Computed values

Al3NiCoRu (space group P4mm), (001) plane strained biaxially by +1% by PET-OMat-S (machine-learned potential) => volume per atom 13 Å³ per atom
RhRbSe2 (space group R3m) by MS1 => volume per atom 24 Å³ per atom
In2ZnLaMg (space group I4mm) by r2SCAN+rVV10 => volume per atom 24 Å³ per atom
CsRbK2Zn2O4 (space group Amm2) by SevenNet-l3i5 (machine-learned potential) => volume per atom 24 Å³ per atom
In2TlKF4 (space group Pm) by MS0 => volume per atom 20 Å³ per atom
Zn7MgS5Se3 (space group P3m1) by optB88-vdW => volume per atom 22 Å³ per atom
WC-type niobium(III) nitride, 2.5 GPa by DFT (LDA) => volume per atom 10 Å³ per atom [experiment: NbN (P-6m2) at ambient pressure: volume 10.44 Å³/atom (diffraction)]
LaAg (space group Pm-3m) by DFT-HSE06 => volume per atom 28 Å³ per atom [experiment: volume 26.58 Å³/atom (diffraction)]
AlCu (space group Pm-3m) by DFT (LDA) => volume per atom 13 Å³ per atom [experiment: AlCu (C2/m): volume 14.03 Å³/atom (diffraction)]
La4SnGe3 (space group Cm) by DFT-HSE06 => volume per atom 28 Å³ per atom
Al7P4As3 (space group R3) by DFT-PBEsol => volume per atom 21 Å³ per atom
Ca3SrAs2 (space group Immm) by DFT-PBEsol => volume per atom 28 Å³ per atom